Crystal  Space group  System  experiment  Method  V/N [Å³ per atom]
S  P2/c, no. 13  spin-paired calculation  S (Fddd): volume 25.76 Å³/atom (298 K, diffraction)  r²SCAN+rVV10  28.4
Zr2Ge3  Pmma, no. 51  -  -  r2SCAN  18.5
TiTa2Nb2S8  P-6m2  -  -  r2SCAN  18.3
Ba2CaY2C3  P-1, no. 2  -  -  r2SCAN  30.5
Co2CuGe3  P21/c, no. 14  -  -  r2SCAN  13.4
PdHf2O6  Pca21, no. 29  -  -  r2SCAN  11.2
Au3IrOF4  P-1  -  -  r2SCAN  15.2
La2BN3  Pmmn  -  -  r2SCAN  15.9
MnSnVO6  P21212, no. 18  -  -  r²SCAN+U+rVV10  10.5
Ni3SnTe4  R3m, no. 160  -  -  r²SCAN+rVV10  21.6
ordered Ge0.25Si0.75O2  Cc, no. 9  -  -  r2SCAN  11.8
BaCo2O3  Fdd2, no. 43  -  -  r²SCANh  14.4
Zn2PdIrS5  P1  -  -  r²SCAN+rVV10  18.1
MoIrAl3  P-62m, no. 189  -  -  r2SCAN  14.9
ZnSnSb2  P3m1, no. 156  -  -  r²SCAN+rVV10  28.2
Zn3MnVN4  P-4, no. 81  -  -  r2SCAN  11.8